Simulation summary

Crystal; Symmetry; System; Theory; Remark; Result; measured
η-Hf3N2; No. 166; at 4.5 GPa; HSE; -; density of electronic states g(E) within roughly 0.2 eV on either side of the Fermi level 0.201 states/eV per atom; -
Ca1 F6 Ni1; No. 148; -; GW (G₀W₀@PBE); -; computed Eg^dir 4.687 eV; -
sphalerite (zinc(II) sulfide); -; -; GGA-PBEsol; doubtful; average κL at room temperature 41.20 W/mK; thermal conductivity 0.26 W/(cm K) (zincblende, 300 K)
chalcopyrite zinc silicon nitride; -; +1% biaxial strain in the (001) plane, other dimensions held; HSE06+BSE; -; refractive index n at 589 nm with electron-hole interaction 2.335; ZnSiN2 (Pna21): refractive index 2.179 (film, at 676.4 nm, in the basal plane, TE min guided mode, assumed to be n_x)
As4 Be1 Mg1 Si2; No. 82; -; PET-OMAD-S (machine-learned potential); -; "polycrystalline transverse sound velocity 3.092 km s⁻¹; Debye temperature from elastic constants 371.1 K"; -
Cd1 S3 Te2 Zn4; No. 44; -; PET-OMat-S+D3(BJ) (machine-learned potential); without LO-TO splitting; highest Γ-point phonon frequency 299 cm^-1; -
Ni1 Rh2 W1; No. 139; -; r²SCAN; -; "mass per unit volume 13.91 g cm⁻³; average nearest-neighbour interatomic distance 2.649 Å; lattice parameter a 3.816 Å; lattice constant c 7.347 Å; average distance from the Rh site to its 12 nearest neighbors 2.665 Å"; -
Li1 O2 Y1; No. 194; -; LDA+U; -; c44 -0.92 GPa; -
Ba2 In1 O6 P1; No. 225; -; LAK; -; average volume per atom 12.7 Å³ per atom; -
ditantalum silicide; No. 140; -1.2% uniaxial strain along [100]; MACE-MPA-0 (machine-learned potential); -; frequency of the lowest Γ-point optical mode (negative values denote imaginary frequencies) 90.57 cm^-1; -
Ag1 Cu7; No. 225; -; GGA-PBEsol; -; average volume per atom 12.1 Å³ per atom; -
strontium zincate; No. 63; -; GGA-PBEsol; -; computed electronic band gap 2.12 eV; SrZnO2 (Pnma): band gap 3.95 eV (nanostructure, optical absorption edge)
Al3 Ga5 Se7 Te1; No. 156; -2.25% biaxial strain in the (0001) plane; HSE06+D3(BJ); -; "computed Eg^dir 1.532 eV; E_strained − E_unstrained 9.987 meV/atom; mean in-plane stress σ∥ (positive = tensile) -3.037 GPa"; -
SrGaAlTe2S2; Pnc2; -; r2SCANh; doubtful: it includes the strain energy of another functional's geometry; E_mix (ref. SrGaAlTe4 and SrGaAlS4, both P4/nbm) 51.52 meV/atom; -
Na2 S2 Se1 Te1 Y2; No. 38; -; r2SCAN-L; -; average electron effective mass 0.44 m₀; -
Al1 In2 N3; No. 119; -; evGW0@PBEsol; -; computed electronic band gap 1.21 eV; -
C4 Hf3 Nb1; No. 47; -; GGA-PBEsol; -; bulk elastic modulus 268 GPa; -
Ge1 Ta1 Ti1; No. 189; on the lattice of ZrTiGe; GGA-PBEsol; doubtful; intrinsic resistivity at 300 K 194.8 μΩ-cm; -
Ag1 Ga1 Sc2; No. 123; -; SG4; -; formation energy -0.48 eV atom⁻¹; -
Cd2 Mg2 S1 Te3; No. 156; -; r2SCAN+SOC; -; formation energy -0.88 eV atom⁻¹; -
SrIn2P2; R-3m; -; CAM-B3LYP; -; average volume per atom 26.5 Å³ per atom; SrIn2P2 (P63/mmc): volume 25.86 Å³/atom (90 K, diffraction)
face-centered cubic gold; -; -; r2SCAN+D4; -; "density of electronic states g(E) within roughly 0.2 eV on either side of the Fermi level 0.269 states/eV per atom; average band velocity magnitude at EF 14.28 10⁵ m/s; unscreened plasma energy averaged over polarisation directions 9.181 eV; product of resistivity and electron mean free path, averaged over directions 8.440 10⁻¹⁶ Ω m²"; plasma energy 9 eV
Ag1 C1 N1 S1; No. 160; -; r²SCAN; -; "frequency of the lowest Γ-point optical mode (negative values denote imaginary frequencies) 51.41 cm^-1; ε∞ (isotropic average) 3.359; long-wavelength refractive index n∞ averaged over polarisation directions 1.833; optical anisotropy Δn (ne − no) 0.274"; -
AuCu I; -; -; GGA-PBEsol; -; average volume per atom 14.2 Å³ per atom; volume 14.39 Å³/atom (diffraction)
I6 Rh1 Tl1 Zn1; No. 149; on the lattice of TlCdRhI6; HSE; -; "average nearest-neighbour interatomic distance 2.815 Å; average distance from the Zn site to its 6 nearest neighbors 2.888 Å"; -
Ca1 H6 Mg2; No. 123; +1.6% biaxial strain in the (110) plane; HSE; -; computed electronic band gap 3.47 eV; -
Ac1 Ag1 O1 Te1; No. 129; -; HSE; -; frequency of the lowest Γ-point optical mode (negative values denote imaginary frequencies) 45.59 cm^-1; -
O1 Pd1 Rb2 Se1; No. 44; +5.4% shear strain between [010] and [001]; r²SCAN; -; computed electronic band gap 1.20 eV; -
CaPtH4; Immm; -; GGA-PBEsol; -; "ε∞ (isotropic average) 6.959; long-wavelength refractive index n∞ averaged over polarisation directions 2.638"; -
AlIn3P3Sb; Pm; +2.4% uniaxial strain along [100], other dimensions held; GGA-PBEsol; -; "E_strained − E_unstrained 4.103 meV/atom; uniaxial stress (+ tensile, − compressive) 2.031 GPa"; -
Ni2 Si2 Ta1; No. 139; -; r²SCAN; without LO-TO splitting; highest Γ-point phonon frequency 566 cm^-1; -
magnesium boronitride; No. 123; -; AK13; doubtful; reciprocal of the direction-averaged inverse hole effective mass 1.167 m₀; -